| Compound | Symmetry | System | Theory | Remark | Result | expt. |
|---|---|---|---|---|---|---|
| PbGeMo2Te6 | R3 | - | rev-vdW-DF2 | - | cell length a 7.244 angstrom; c lattice constant 19.69 angstrom; density 6.886 g/cm³; average nearest-neighbor distance ⟨dNN⟩ 2.774 angstrom; minimum first-shell distance around Pb 3.122 angstrom; maximum distance from Pb to its first-shell neighbors 3.700 angstrom | - |
| CdHg3STe3 | Pmm2 | +1.5% uniaxial strain along [100] | HSE | doubtful: the step to a band edge, which was taken from another method's bands, may not hold here | calculated band gap Eg 0.0 eV | - |
| ScBa2TaO6 | P4/mmm, no. 123 | - | SevenNet-0 (machine-learned potential) | - | arithmetic mean of the Voigt and Reuss shear moduli 85.81 GPa; Hill Young's modulus EH 214.1 GPa; Poisson's ratio (Voigt–Reuss–Hill average) 0.248; longitudinal wave velocity of the polycrystalline aggregate 6.104 km/s; transverse sound velocity vt of the polycrystalline aggregate 3.535 km/s; Debye temperature derived from elastic moduli 479.9 K | - |
| PdNiCu2Sn4 | P-3m1, no. 164 | on the lattice of PdNiAu2Sn4 | GGA-PBEsol | - | average nearest-neighbor distance ⟨dNN⟩ 2.684 angstrom; average nearest-neighbor distance at the 8-coordinate Cu site 2.753 angstrom | - |
| CuGaPCl | R3m, no. 160 | +4.5% uniaxial strain along [0001] | PET-MAD-S 1.6 (machine-learned potential) | - | lowest zone-centre optic mode frequency (negative when imaginary) 41.66 1/cm | - |
| BaAl4 | I4/mmm, no. 139 | at 4 GPa | r²SCAN | - | volume 22 Å3/atom | - |
| AgFeMo2O8 | P2/c, no. 13 | - | PBE+U | - | cell length a 10.09 angstrom; lattice constant b 5.838 angstrom; c lattice constant 5.008 angstrom; β angle of the conventional unit cell 90.00 deg | - |
| ordered W0.5Mo0.5Te1.25S0.25Se0.5 | Cm, no. 8 | +2.4% biaxial strain in the (100) plane | rVV10 | - | direction-averaged hole mass mh (harmonic mean) 1.079 m0; E_strain 13.40 meV/atom; mean biaxial stress (tension positive) 3.556 GPa | - |
| MnZrO3 | R3c | - | GGA-PBE | - | formation enthalpy -2.6 eV/atom | - |
| NbW2CN2 | P-6m2, no. 187 | - | PET-OMAD-S (machine-learned potential) | - | elastic tensor component C44 209.4 GPa; Poisson's ratio (Voigt–Reuss–Hill average) 0.255; longitudinal wave velocity of the polycrystalline aggregate 6.801 km/s; transverse sound velocity vt of the polycrystalline aggregate 3.901 km/s; Debye temperature derived from elastic moduli 592.0 K | - |
| P-Cu2WS4 | - | +3% biaxial strain in the (001) plane | PBE+D3(BJ) | - | cell length a 5.541 angstrom; c lattice constant 4.977 angstrom; density 4.773 g/cm³; average nearest-neighbor distance ⟨dNN⟩ 2.271 angstrom; minimum first-shell distance around W 2.246 angstrom; maximum distance from W to its first-shell neighbors 2.246 angstrom | unstrained Cu2WS4 (P-42m): a = 5.415, c = 5.255 Å (powder XRD) |
| ordered Na0.5Li0.5NbO3 | R3, no. 146 | +1% biaxial strain in the (0001) plane | GGA-PBEsol | - | calculated band gap Eg 3.1 eV | - |
| TiCuBi | P63/mmc | - | GGA-PBE | - | volume 19 Å3/atom | - |
| ordered AlSb0.25P0.75 | P-43m, no. 215 | +2% uniaxial strain along [001], other dimensions held | GGA-PBEsol | without LO-TO splitting | highest Γ-point phonon frequency 395 1/cm | - |
| ordered Cd0.875Zn0.125Se | P3m1, no. 156 | +3.6% shear strain between [11-20] and [0001] | GGA-PBEsol | - | direction-averaged hole mass mh (harmonic mean) 0.168 m0; E_strain 1.494 meV/atom; τ_shear 0.481 GPa | - |
| Ba2ZnTeO6 | Fm-3m, no. 225 | +1% biaxial strain in the (001) plane | HSE06@PBE | - | calculated band gap Eg 2.3 eV | unstrained Ba2ZnTeO6 (12-layer polytype, R-3m): band gap 3.52 eV (powder, UV-visible absorption) |